r²SCAN, for the best-conducting or the mean polarisation run on Li2PdPt (R-3m, No. 166) finished: lowest plasmon energy ħω_p (highest-conductivity or averaged polarization) = 9.78 eV
r2SCAN meta-GGA run on LiGe2N3 (Cmc21, No. 36) finished: ΔHf = -0.4 eV/atom
r²SCAN+rVV10 run on KZr3AsS4 (P2/m) finished: D_calc = 3.89 g cm⁻³, energy relative to competing phases = 38 meV/atom, energy of cohesion = 5.51 eV/atom, density of states at the Fermi level = 0.38 per eV per atom
r²SCAN+rVV10 run on Ag3NbSe4 (I-43m) finished: D_calc = 7.09 g cm⁻³, energy of cohesion = 3.69 eV/atom
PBEsol, at 300 K with vibrations run on NaCl-type HoSb finished: PBEsol volume at 300 K including vibrational effects = 28.32 Å^3/atom [experimental value: volume = 28.79 Å³/atom (diffraction)]
r2SCAN meta-GGA run on CsGaSiO4 (Pna21) finished: average volume per atom = 17 Å^3/atom
r2SCAN meta-GGA run on BiInO3 (Pnma) finished: average electron effective mass = 0.68 m₀
PBEsol, for the best-conducting or the mean polarisation run on LiMgPt2Sb2 (P-4m2, No. 115), wavelength: 633, thickness: 10 finished: lowest plasmon energy ħω_p (highest-conductivity or averaged polarization) = 15.34 eV
phonons alone in PBEsol, at 300 K run on KNi3HgS2 (R-3m, No. 166) finished: 300 K mean free path of conduction electrons = 24.5 nm
r²SCAN+rVV10 run on CaY2Te2Br4 (C2/m) finished: average electron effective mass = 0.80 m₀
r2SCAN meta-GGA run on L12 TaCo3 (Pm-3m, No. 221) finished: spin polarisation P of the electric current = -38 %, minimum plasma frequency over all directions = 4.10 eV, largest principal value of the plasma frequency tensor = 4.10 eV, ρ0λ = 11.4 10⁻¹⁶ Ω m², ρλ along the best axis = 11.4 10⁻¹⁶ Ω m², (ρλ)_max (worst axis) = 11.4 10⁻¹⁶ Ω m²
r2SCAN meta-GGA run on ThAl2 (P63/mmc) finished: net magnetization = 0.0 Bohr magnetons per atom
r2SCAN meta-GGA run on Y2Hg3Pb3 (Pmmm) finished: net magnetization = 0.0 Bohr magnetons per atom
HSE06 hybrid DFT run on wurtzite TlP finished: calculated band-gap energy = 0.0 eV
r²SCAN+rVV10 run on α-Hg2MoO4 finished: calculated lowest direct bandgap = 2.62 eV
PBEsol, harmonic run on K2NaSb (Cmcm, No. 63), element: Na finished: PBEsol rms displacement of Na along one axis at 298 K = 0.227 Å